DFT-PBEsol run on cubic perovskite BaNbO3 in Pm-3m finished: V/N = 13.6 Å³/atom [experiment: volume = 13.18 Å³/atom (diffraction)]